DFT (PBE) gives KSn4P3O12 [R3c] (+1.2% biaxial strain in the (0001) plane) a volume of 19 Å³/atom. Measurements on unstrained KSn4P3O12 (R3c) find a volume of 16.74 Å³/atom (293 K, diffraction).
DFT-LDA gives Sr2ZnN2 [I4/mmm] (-2% biaxial strain in the (100) plane) a volume of 17 Å³/atom. As measured, unstrained Sr2ZnN2 (I4/mmm) has a volume of 19.24 Å³/atom (diffraction).
DFT (PBEsol) predicts that K2WAgBr6 [Fm-3m] has a volume of 30 Å³/atom.
DFT (PBE) predicts that δ′-Ti2N (-1.5% biaxial strain in the (100) plane) has a volume of 12 Å³/atom. In the lab, unstrained Ti2N (I41/amd) shows a volume of 12.58 Å³/atom (diffraction).
PET-OMat-S (machine-learned potential) gives Sr2MnFeO6 [P4/mmm] a volume of 12 Å³/atom.
SevenNet-l3i5 (machine-learned potential) predicts that TiTaC2 [R-3m] has a volume of 11 Å³/atom.
GFN1-xTB (tight binding) gives NbSSe [P-6m2] (-0.75% biaxial strain in the (0001) plane) a volume of 16 Å³/atom.
DFT (PBE) gives La3AgSiS7 [P6_3] (-1% biaxial strain in the (0001) plane) a volume of 23 Å³/atom. In experiments on unstrained La3AgSiS7 (P63), the volume is 22.67 Å³/atom (293 K, diffraction).
r2SCAN meta-GGA predicts that GaAlNP [R3m] (at 10 GPa) has a volume of 14 Å³/atom.
PBE+U gives Ba2Sr2Ni3F14 [P-62m] a volume of 15 Å³/atom.
GFN1-xTB (tight binding) gives diamond cubic Sn a volume of 34 Å³/atom. Measurements on Sn (Fd-3m) find a volume of 34.19 Å³/atom (diffraction).
LAK predicts that Mn3NiCu2Al6 [P2/m] (at 4.5 GPa) (remark: doubtful) has a volume of 13 Å³/atom.
PET-OMat-S+D3(BJ) (machine-learned potential) gives WMoS4 [R3m] (+3% biaxial strain in the (0001) plane) a volume of 18 Å³/atom.
revPBE predicts that Ta4Co7Ni [C2/m] (remark: doubtful) has a volume of 13 Å³/atom.
DFT (PBE) gives SnSi3C4 [P-43m] (+0.5% uniaxial strain along [111]) a volume of 12 Å³/atom.
optB88-vdW gives Ta2NbSe2Te4 [Cm] (+0.75% uniaxial strain along [001]) a volume of 26 Å³/atom.
PBE+U predicts that K3V2F9 [P-62c] has a volume of 16 Å³/atom.
PET-MAD-S 1.6+D3(BJ) (machine-learned potential) predicts that monoclinic InSe [C2/m] (+1.2% biaxial strain in the (001) plane) has a volume of 27 Å³/atom.
DFT (PBEsol) predicts that w-InN (+3% biaxial strain in the (0001) plane) has a volume of 16 Å³/atom. When unstrained InN (P63mc) is measured, the volume is 15.39 Å³/atom (diffraction).
PET-OMat-S (machine-learned potential) gives ordered CdTe0.75Se0.25 [R3m] a volume of 28 Å³/atom.
PET-OMAD-S (machine-learned potential) predicts that HfPd2 [I4/mmm] (+1.6% biaxial strain in the (001) plane) has a volume of 17 Å³/atom.
SevenNet-l3i5 (machine-learned potential) gives RuIr2NbO8 [Cmm2] a volume of 11 Å³/atom.
DFT (PBE) gives ordered Ta0.25Nb0.75N [P-6m2] (+1.6% uniaxial strain along [11-20]) a volume of 11 Å³/atom.
DFT (PBEsol) predicts that CdZnSi2O6 [R3] has a volume of 10 Å³/atom.
PET-OMat-S (machine-learned potential) predicts that Fe4CdB4Pb [Cmmm] (at 8 GPa) has a volume of 11 Å³/atom.
PET-OMat-S (machine-learned potential) predicts that NbW2Ge3Si3 [I4mm] has a volume of 15 Å³/atom.
rigid-ion Morse (force field) predicts that Sc2TiGeO7 [Cmc2_1] (remark: doubtful: it relaxed to a cell whose proportions differ from the given one's by over 8%) has a volume of 11 Å³/atom.
PBE+D3(BJ) gives Mg2SSe [P-4m2] (+1.6% uniaxial strain along [001]) a volume of 24 Å³/atom.
PET-OMat-S (machine-learned potential) predicts that ordered Mg1.5Cd0.5NI [Cmm2] (+2.4% uniaxial strain along [010]) has a volume of 23 Å³/atom.
DFT (PBEsol) gives Ba2ZrRuO6 [P4/mmm] (remark: not the ground state) a volume of 14 Å³/atom.
PET-OMat-S (machine-learned potential) gives RbCuMnN2 [P-4m2] (at 6 GPa) a volume of 15 Å³/atom.
PET-MAD-S 1.6 (machine-learned potential) predicts that ordered Mg0.4Cd0.6Te [R3m] has a volume of 35 Å³/atom.